Within DFT (r2SCAN), Cu₂HgSiSeTe₃ in Cm, No. 8 (uniaxial strain ∥ [100]: -3.6%) (remark: without LO-TO splitting) is found to have a maximum zone-center phonon frequency (no LO-TO splitting) of 376 cm^-1.
Within SOGGA11, InGaZnO₄ in R3m, No. 160 is found to have a calculated VBM–CBM gap of 1.57 eV. In the lab, InGaZnO4 (phase not stated) shows a band gap of 3.4 eV.
MoSe₂ in Pnnm, No. 58 was studied in hybrid DFT (HSE06), where its density of states within about 0.2 eV of the Fermi energy equals 0.299 states/eV per atom.
ordered Cs₀.₆Li₀.₄Br in Imm2, No. 44 was studied in DFT-PBEsol, where its static relative permittivity equals 7.6.
Within DFT-PBEsol, SrMg2Si2 in I4/mmm (remark: without LO-TO splitting) is found to have a maximum zone-center phonon frequency (no LO-TO splitting) of 381 cm^-1.
RuPdP in F4̄3m, No. 216 was studied in DFT (r2SCAN), where its ΔHf equals -0.52 eV atom⁻¹.
Within OFR2, HfZrCo₂Zn in Imm2, No. 44 (under uniaxial strain of +2.25% in the [010] direction, other dimensions fixed) is found to have a density of states within about 0.2 eV of the Fermi energy of 0.888 states/eV per atom, a strain energy of 5.602 meV/atom and a uniaxial normal stress (compression negative) of 5.734 GPa.
NiAs-type ScTe (under uniaxial strain of +2% in the [11̄00] direction, other dimensions fixed) was studied in HISS, where its calculated VBM–CBM gap equals 0.00 eV.
Within DFT-PBEsol, Ti₄AuAsO₂ in P6̄m2, No. 187 is found to have a density of states within about 0.2 eV of the Fermi energy of 0.462 states/eV per atom, a G_VRH of 87.58 GPa, an E_Hill of 226.4 GPa, an elastic stiffness coefficient c11 of 270.3 GPa, an elastic stiffness coefficient c12 of 117.8 GPa and an elastic stiffness coefficient c13 of 139.1 GPa.
Within GFN1-xTB (tight binding), B₃N₂As in R32, No. 155 (remark: doubtful: it relaxed to a cell whose proportions differ from the given one's by over 8%) is found to have an elastic stiffness coefficient c13 of 16.78 GPa, an elastic stiffness coefficient c33 of 47.43 GPa, an elastic stiffness coefficient c44 of 3.84 GPa and a ν_VRH of 0.270.
Ba3GeS2O3 in R3m was studied in mBEEF (remark: doubtful: the cell and its end members may not have kept one structure), where its mixing enthalpy with respect to P4̄3m Ba₃GeO₅ and P4̄3m Ba₃GeS₅ equals 23.94 meV/atom.
GdScO₂ in R3̄m, No. 166 (pressure: 12 GPa) was studied in DFT (r2SCAN), where its volume per atom equals 15.9 Å³/atom.
Within hybrid DFT (HSE06), Na3In3SeS5 in P31m is found to have a calculated VBM–CBM gap of 2.74 eV.
Within DFT (r2SCAN), Pt₅Zn in P4/mmm, No. 123 is found to have a volume per atom of 14.9 Å³/atom.
Within DFT (LDA), Mg₃BN₃ in P4/mmm, No. 123 is found to have a G_VRH of 53.97 GPa, an E_Hill of 142.2 GPa, an elastic stiffness coefficient c11 of 301.1 GPa, an elastic stiffness coefficient c12 of 28.42 GPa and an elastic stiffness coefficient c13 of 55.13 GPa.
CsCP in R3m, No. 160 was studied in DFT-PBEsol, where its average electron effective mass equals 1.34 m_0.
Within DFT-PBEsol, CsCd₄As₃ in P4/mmm, No. 123 is found to have a K0 of 30 GPa.
Within PET-MAD-S 1.6 (machine-learned potential), Ti₆NbAlC₄ in P6̄m2, No. 187 is found to have a volume per atom of 12.9 Å³/atom.
Within DFT-PBEsol, MoAl₇ in P2/m, No. 10 (remark: doubtful) is found to have a dimensionless electron–phonon coupling λel-ph of 0.932.
CsKH2I4 in I422 was studied in r²SCAN+D4, where its calculated smallest direct gap equals 4.301 eV.
Mg₆SeSTe₄ in C2/m, No. 12 was studied in PET-OMAD-S (machine-learned potential), where its lowest zone-centre optic mode frequency (negative when imaginary) equals 44.04 cm^-1.
Within rev-vdW-DF2, Zr₂Ta₂Au in I4/mmm, No. 139 (remark: doubtful: it includes the strain energy of another functional's geometry) is found to have a ΔHf of -0.24 eV atom⁻¹.
SrTiPt₂Ga in I4̄m2, No. 119 ((001) plane strained biaxially by -0.5%) was studied in DFT (r2SCAN), where its lowest zone-centre optic mode frequency (negative when imaginary) equals 94.99 cm^-1.
MgYScNi₂ in I4̄m2, No. 119 (cell parameters taken from MgYScPt₂) was studied in SevenNet-0 (machine-learned potential) (remark: without LO-TO splitting), where its maximum zone-center phonon frequency (no LO-TO splitting) equals 263 cm^-1.
BaRh₂GeAs in I4mm, No. 107 was studied in rev-vdW-DF2, where its volume per atom equals 22.0 Å³/atom.
NbO₂ in C2/m, No. 12 was studied in DFT (r2SCAN), where its volume per atom equals 13.2 Å³/atom. In the lab, NbO2 (I41/a) shows a volume of 11.71 Å³/atom (diffraction).
Rb2KRhF6 in Fm-3m was studied in DFT-PBEsol, where its volume per atom equals 17.5 Å³/atom. As measured, it has a volume of 17.48 Å³/atom (diffraction).
Pt₅GaP in P4/mmm, No. 123 (uniaxial strain ∥ [110]: -3%) was studied in hybrid DFT (HSE06), where its lowest zone-centre optic mode frequency (negative when imaginary) equals 60.51 cm^-1.
Ti₄Si₃GeSe₄ in I4̄2m, No. 121 was studied in DFT (r2SCAN), where its lowest zone-centre optic mode frequency (negative when imaginary) equals 120.8 cm^-1.
Within hybrid DFT (HSE06), YRu₂In₂C in P4/mmm, No. 123 is found to have a K0 of 148 GPa.
Within HSEsol, Sr₃Lu₄O₉ in R3, No. 146 is found to have a calculated VBM–CBM gap of 4.85 eV.
Within r²SCAN+D3(BJ)-ATM, CuAlS₂ in P6₃/mmc, No. 194 (uniaxial strain ∥ [112̄0]: -1.2%) (remark: without LO-TO splitting) is found to have a maximum zone-center phonon frequency (no LO-TO splitting) of 514 cm^-1. Experimentally, unstrained CuAlS2 (I-42d) has a highest zone-centre phonon of 446 cm⁻¹ (single crystal, 300 K, Raman scattering).